First-principles data

## Zr4VN5 (#166)
DFT-PBEsol results
calculated VBM–CBM gap: 0.00 eV

## Au2TlInS4 (#17)
PET-MAD-S 1.6 (machine-learned potential) results
E_f: -0.28 eV/atom

## ZrAgZn (#189), sheared by +3.6% between the [0001] and [1-100] axes
DFT (LDA) results
electronic density of states near the Fermi level (within about 0.2 eV): 0.820 states/eV per atom

## SnSb2O6 (C2/c), -1.6% biaxial strain in the (001) plane
DFT-r2SCAN results
strain energy per atom: 5.400 meV atom⁻¹
mean in-plane stress σ∥ (positive = tensile): -4.004 GPa

## Y6FeBi2 (#189)
optB86b-vdW+U+SOC results
electronic density of states near the Fermi level (within about 0.2 eV): 1.024 states/eV per atom
maximum spin magnetic moment on a single atom: 1.179 μ_B
largest orbital moment magnitude on any atom: 0.049 μ_B

## CaAt2 (#164)
rev-vdW-DF2 results
volume per atom: 43.1 A^3/atom

## Sr4CuAuSb2 (#123)
LDA (VWN) results
calculated lowest direct bandgap: 0.297 eV

## CdGeCl6 (R-3), on the lattice of CdSnCl6
DD-r2SCANH results
calculated lowest direct bandgap: 3.641 eV

## ZnCN2 (#194)
DFT-r2SCAN results
calculated VBM–CBM gap: 2.24 eV
measured: ZnCN2 (I-42d): band gap 4.32 eV (indirect gap)

## Cu6MoO8 (#200), under uniaxial strain of -3.6% in the [110] direction, other dimensions fixed
DFT-r2SCAN results
remark: doubtful
strain energy per atom: 9.313 meV atom⁻¹

## ZrTaSe2Te2 (#164), at p = 1 GPa
DFT (LDA) results
electronic density of states near the Fermi level (within about 0.2 eV): 0.486 states/eV per atom

## Ag2AuIn (#123)
RPA@r2SCAN results
E_f: -0.11 eV/atom